With r²SCAN, we obtain for VTaC2 (P-6m2, no. 187) a density of 8.923 g/cm³, a mean distance to the nearest neighbour of 2.073 Å, a lattice constant a of 3.591 Å, a lattice constant c of 4.264 Å and a mean distance from the V site to its 5 nearest neighbours of 2.097 Å.

Calculations on Ta3Ru2Al (P4/mmm) with MACE-MPA-0 (machine-learned potential) yield a shear modulus (Hill average) of 77.21 GPa, a Young's modulus (Hill average) of 203.7 GPa, an elastic constant C11 of 335.8 GPa, an elastic constant C12 of 147.1 GPa, an elastic constant C13 of 132.8 GPa and an elastic constant C33 of 228.5 GPa.

In experiments on CdTe (F-43m), the band gap is 1.5 eV (bulk). With RPBE, we obtain for zinc-blende CdTe (F-43m) a computed smallest direct gap of 0.621 eV.

In experiments on NaMgAs (P4/nmm), the volume is 23.26 Å³/atom (diffraction). With LDA, we obtain for NaMgAs (P4/nmm) a volume of 21.8 Å³ per atom.

With PET-OMat-S (machine-learned potential), we obtain for W2TaTi (P4mm, no. 99) a lowest optical phonon at the zone centre (negative if imaginary) of 106.0 cm⁻¹.

With revPBE, we obtain for hexagonal tungsten carbide (P-6m2, no. 187) a density of states within about 0.2 eV of the Fermi level of 0.144 states/eV per atom, a Drude plasma energy (mean over directions) of 3.076 eV, a Drude plasma energy (in the basal plane) of 3.083 eV, a Drude plasma energy (along c) of 3.061 eV, a resistivity times mean free path, ρλ (mean over directions) of 27.65 10⁻¹⁶ Ω m² and a resistivity times mean free path, ρλ (in the basal plane) of 26.39 10⁻¹⁶ Ω m².

When unstrained ZnSe (F-43m) is measured, the volume is 22.55 Å³/atom (diffraction). Calculations on zinc-blende ZnSe (F-43m) (+0.8% biaxial strain in the (001) plane) with Stillinger-Weber (force field) yield a volume of 23.0 Å³ per atom.

In experiments on AlAgLi2 (F-43m), a = 6.35 Å. With GGA-PBEsol, we obtain for AlAgLi2 (F-43m, no. 216) a density of 4.115 g/cm³, a mean distance to the nearest neighbour of 2.691 Å, a lattice constant a of 6.215 Å and a mean distance from the Al site to its 8 nearest neighbours of 2.691 Å.

Calculations on CdTi2 (I4/mmm, no. 139) with GGA-PBE yield a resistivity times mean free path, ρλ (in the basal plane) of 15.62 10⁻¹⁶ Ω m² and a resistivity times mean free path, ρλ (along c) of 27.31 10⁻¹⁶ Ω m².

Calculations on osbornite (titanium nitride) with GGA-PBE yield a density of states within about 0.4 eV of the Fermi level of 0.418 states/eV per atom.

Calculations on CaCdC2O6 (R-3) with GGA-PBE yield a volume of 12.3 Å³ per atom.

In the lab, TiB2 (P6/mmm) shows a C33 of 454.5 GPa (single crystal, 300 K, rectangular parallelepiped resonance), a C44 of 250 GPa (single crystal), a Poisson's ratio of 0.11 (polycrystal), a longitudinal speed of sound of 11.21 km/s (ceramic, hot pressed, 98.5% TiB2, zero void fraction), a transverse speed of sound of 7.32 km/s (ceramic, density 4.48 g/cm3) and a Debye temperature of 820 K (calorimetric, low-temperature heat capacity). Calculations on AlB2-type TiB2 (P6/mmm) with GGA-PBEsol yield an elastic constant C33 of 473.8 GPa, an elastic constant C44 of 275.2 GPa, a Poisson's ratio (Hill average) of 0.121, a longitudinal speed of sound in a polycrystal of 11.67 km/s, a transverse speed of sound in a polycrystal of 7.665 km/s and an elastic Debye temperature of 1231 K.